Calculated properties

TiMo5Si4 (P4/mmm, tetragonal); HSE06; computed VBM–CBM gap 0.00 eV
Cu3SbSe4 (P-43m, cubic); HSE06; computed VBM–CBM gap 0.00 eV; vs measured: Cu3SbSe4 (stannite type, I-42m): band gap = 0.3 eV (298 K)
low-pressure Mg3BN3, -0.75% biaxial strain in the (0001) plane; r²SCAN (remark: without LO-TO splitting); highest optical phonon frequency at Γ 1855 1/cm
PbNbP2O8 (C2/m), on the lattice of BaNbP2O8; HSE06 (remark: doubtful: a missing or small moment may come from starting with too little spin, or none); near-Fermi-level density of states (DOS, window half-width ≈ 0.4 eV) 0.176 states/eV per atom
Mg3ZnO4 (Cmmm), +3.6% biaxial strain in the (001) plane, other dimensions held; HSE06+BSE; refractive index at λ = 589 nm from the Bethe–Salpeter equation 1.949
Na3AgCl3Br (Pm-3m, cubic); r²SCAN; computed minimum direct band gap 4.056 eV
β-Si3N4, +2.25% shear strain between [0001] and [1-100]; DD-RSH-CAM; computed minimum direct band gap 7.233 eV; vs measured: unstrained Si3N4 (Fd-3m): band gap = 5.05 eV
Hf2MoCu (P4/mmm); PBEsol; bulk modulus K 148 GPa
LiTiCu4 (F-43m, cubic); PET-OMAD-S (machine-learned potential); atomic volume 12.8 Å³ per atom
Y3Ru2Zn (P4/mmm, tetragonal); GAM; formation enthalpy -0.21 eV atom⁻¹
Ni3AgAu2In6 (R-3, rhombohedral), +1.5% biaxial strain in the (0001) plane; HSE06; computed VBM–CBM gap 0.00 eV
BeZn4SeTe4 (Imm2, orthorhombic); PBEsol; atomic volume 25.6 Å³ per atom
D03 Fe3Si; HSE06 (remark: doubtful: the run may have ended in a false, metastable or unconverged electronic or spin state); lowest zone-center optical phonon frequency (negative if imaginary) 211.2 1/cm
Ca3AgGa2 (P4/mmm, tetragonal); HSEsol; atomic volume 24.2 Å³ per atom
Mn2CoGe (F-43m, cubic), +1.5% uniaxial strain along [001], other dimensions held; CHGNet 0.3.0 (machine-learned potential) (remark: without LO-TO splitting); highest optical phonon frequency at Γ 156 1/cm
RbCl3 (R-3m); LDA; atomic volume 39.2 Å³ per atom
NaSe (P-1); PBEsol; atomic volume 27.1 Å³ per atom
SnSi5 (C2/m); ωB97X; computed VBM–CBM gap 4.86 eV
TiIrRuSn (I-4m2, tetragonal); HISS; lowest zone-center optical phonon frequency (negative if imaginary) 139.2 1/cm
MnRh2Al3 (P4/mmm, tetragonal), +3% biaxial strain in the (110) plane, other dimensions held; r²SCAN; near-Fermi-level density of states (DOS, window half-width ≈ 0.2 eV) 0.312 states/eV per atom; spin polarization P close to the Fermi level -19.52 %; largest local magnetic moment (spin contribution) 3.304 Bohr magnetons; E_strained − E_unstrained 24.47 meV atom⁻¹; average in-plane stress (σxx + σyy)/2 (tensile > 0) 8.973 GPa
La2InSn (P4/mmm, tetragonal); r²SCAN; near-Fermi-level density of states (DOS, window half-width ≈ 0.2 eV) 0.746 states/eV per atom; average vF 3.356 10⁵ m/s
Mg2Si2PSbAs2 (C2); r²SCAN (remark: doubtful); ε∞ (isotropic average) 9.251; isotropically averaged refractive index n(λ → ∞) 3.042
ZrGe (Cmcm, orthorhombic); r²SCAN (remark: without LO-TO splitting); highest optical phonon frequency at Γ 250 1/cm
Pt6AuMn (Fm-3m, cubic); HSE06 (remark: not the ground state); computed VBM–CBM gap 0.00 eV